[HSEsol] Ag₄S₄Zr [No. 121]: formation energy = -0.64 eV per atom
[r2SCAN] B₄OsU [No. 65]: volume = 10.3 Å³ per atom
[r²SCAN+rVV10] KNdO₈S₂ [No. 2]: volume = 12.9 Å³ per atom [experiment: volume = 13.70 Å³/atom (diffraction)]
[r²SCAN+U] CaO₃V [No. 14]: largest atomic moment = 0.75 μB, magnetisation = 0.00 T, lead of parallel spins over the best other order = -2.6 meV per magnetic atom
[r²SCAN+U] Fe₂GeNi₃O₈ [No. 160]: volume = 10.2 Å³ per atom
[AFQMC on cohesion (against r²SCAN)] O₂RbTl [No. 166]: correction by AFQMC to the cohesive energy = 0.08 eV per atom
[r²SCAN+rVV10] CoGeH₂La [No. 187]: density = 6.78 g/cm³, energy above competing phases = 93 meV/atom, cohesive energy = 4.11 eV/atom, states at Fermi level = 0.52 per eV per atom
[r²SCAN+rVV10] BrOV [No. 59]: net magnetic moment = 0.00 μB per atom
[r²SCAN+rVV10] BEuInS₃ [No. 174]: largest atomic moment = 6.80 μB, magnetisation = 0.58 T, lead of parallel spins over the best other order = 6 meV per magnetic atom
[PBE] W2OsB [P212121]: density = 18.12 g/cm³, cohesive energy = 8.03 eV/atom, states at Fermi level = 0.42 per eV per atom
[r2SCAN] Ca₂O₆RuY [No. 36]: density = 4.40 g/cm³, energy above competing phases = 168 meV/atom, cohesive energy = 5.73 eV/atom
[r2SCAN] PSY [No. 129]: volume = 19.4 Å³ per atom
[r²SCAN linear response] VReCl6 [R3], transition: Néel: Curie-Weiss temperature by linear response = -532 K, magnon bandwidth by linear response = 106 meV, magnon speed by linear response = 37.7 km/s
[the learned potential PET-MAD, at its own relaxed structure and not DFT's] LiLuZn2O4 [R3m]: volume in a learned potential, at its own relaxed structure = 12.12 Å³ per atom, formation energy in a learned potential, at its own relaxed structures = -2.375 eV per atom, energy above rivals in a learned potential, at its own relaxed structures = 54 meV per atom
[r2SCAN] CaFSbZn [No. 129]: formation energy = -1.90 eV per atom
[r2SCAN] Cd₂Cs₃Tl₁₀ [No. 107]: theoretical band gap = 0.00 eV
[r²SCAN+rVV10] BaKP [No. 216]: net magnetic moment = 0.00 μB per atom
[HSEsol] HgRbSb [No. 187]: volume = 36.5 Å³ per atom
[HSEsol] Tl2SnCl6 [Fm-3m]: theoretical least direct gap = 3.82 eV, theoretical band gap with spin-orbit coupling = 3.64 eV, density = 5.05 g/cm³, energy above competing phases = -55 meV/atom
[r2SCAN] Ba₃O₇Ru₂ [No. 139]: density = 6.98 g/cm³, energy above competing phases = 9 meV/atom, cohesive energy = 5.41 eV/atom, states at Fermi level = 0.17 per eV per atom
[an optimally tuned hybrid with spin-orbit coupling] AlTaP2N6 [C2/c]: theoretical band gap = 2.34 eV
[r2SCAN] AuF₅Ti [No. 5]: net magnetic moment = 0.00 μB per atom
[PBE] CaF₆Pt [No. 148]: density = 4.41 g/cm³, energy above competing phases = -117 meV/atom, cohesive energy = 4.17 eV/atom [experiment: density = 4.86 g/cm³ (LiSbF6 type, powder)]
[r2SCAN] In₈Lu₂Pt [No. 123], without spin polarization: formation energy = -0.46 eV per atom
[HSEsol] emplectite (BiCuS₂): formation energy = -0.36 eV per atom [experiment: formation enthalpy = -138.2 kJ/mol, or -0.3581 eV/atom (298 K, EMF)]
[r2SCAN] HgPb₂Pt₂Y₂ [No. 115]: formation energy = -0.74 eV per atom
[r²SCAN+rVV10] Zn3Al2Sb2Te3 [C2]: formation energy = -0.39 eV per atom
[HSE06] HgMg₂Po₄Zn [No. 31]: theoretical band gap = 0.69 eV
[PBE] Si₂TeTl [No. 164]: net magnetic moment = 0.00 μB per atom
[r²SCAN+rVV10] Ca₈Mn₂S₇Se₃ [No. 166]: volume = 22.5 Å³ per atom
[r²SCAN0] AsF₆K [No. 166]: formation energy = -2.72 eV per atom
[r²SCAN+rVV10] Sb₂Se₂Te [No. 160]: net magnetic moment = 0.00 μB per atom